Computed values

1. AgAu2CuIn4Te8 (Amm2, No. 38): DFT (PBEsol) formation energy -0.19 eV per atom
2. MoS3SeTa (Pmc21, No. 26): r2SCAN meta-GGA (remark: doubtful: it includes the strain energy of another functional's geometry) formation energy -1.04 eV per atom
3. C3Sc4 (I-43d, No. 220): HSE06 hybrid DFT formation energy -0.65 eV per atom
4. CdHg2Te6Zn3 (P31m, No. 157): HSE06 hybrid DFT formation energy -0.47 eV per atom
5. Cl4Sr (P-1, No. 2): DFT (PBEsol) formation energy -1.53 eV per atom
6. Bi2NaO6Sc (R3, No. 146): SevenNet-0 (machine-learned potential) formation energy -1.79 eV per atom
7. AlFe6Ga2 (C2/m, No. 12): r²SCAN+rVV10 (remark: doubtful: it includes the strain energy of another functional's geometry) formation energy -0.13 eV per atom
8. Ti3Te2 (I4/mmm), sheet, 1 layer: mBEEF (remark: doubtful: it includes the strain energy of another functional's geometry) formation energy -0.59 eV per atom
9. Ga4Rh (P-421c, No. 114): SevenNet-0 (machine-learned potential) (remark: doubtful: it relaxed to a cell whose proportions differ from the given one's by over 8%) formation energy -0.37 eV per atom
10. LaPt2Zn2 (I4/mmm, No. 139): optB88-vdW (remark: doubtful: it includes the strain energy of another functional's geometry) formation energy -0.83 eV per atom
11. Mn4Co8Zn3In (Pm-3m): DFT-LDA formation energy 0.05 eV per atom
12. CaLaNi4Ge2 (P-6m2): DFT (PBEsol) formation energy -0.52 eV per atom
13. Al5AsGaP5 (R3, No. 146): r2SCAN meta-GGA formation energy -0.68 eV per atom
14. BaBi2O4 (C2/m, No. 12): MS0 (remark: doubtful: it includes the strain energy of another functional's geometry) formation energy -1.75 eV per atom
15. Ga2N5Sc3 (Immm, No. 71): r²SCAN+D3(BJ) formation energy -1.40 eV per atom
16. As4Au2La3 (C2/m, No. 12): DFT (PBEsol) formation energy -1.01 eV per atom
17. rock-salt CTa: DFT (PBEsol) formation energy -0.69 eV per atom [measured: formation enthalpy -144.1 kJ/mol (compiled thermochemical value)]
18. CsO4OsRb (I-4, No. 82): mBEEF (remark: doubtful: it includes the strain energy of another functional's geometry) formation energy -1.49 eV per atom
19. Al3As6Ga4InSb2 (Cm, No. 8): N12 (remark: doubtful: it includes the strain energy of another functional's geometry) formation energy -0.21 eV per atom
20. In6LaY2 (P6/mmm, No. 191): DFT-LDA (remark: doubtful: it includes the strain energy of another functional's geometry) formation energy -0.52 eV per atom
21. Ca2Pd3Sn2 (R3m, No. 160): r2SCAN meta-GGA formation energy -0.72 eV per atom
22. Se3SiY4 (I4/mmm, No. 139): DFT (PBEsol) formation energy -1.68 eV per atom
23. AsCsS3 (Immm, No. 71): HSE06 hybrid DFT formation energy -0.57 eV per atom
24. MgOSn2Sr5 (Cm, No. 8): r2SCAN meta-GGA formation energy -1.05 eV per atom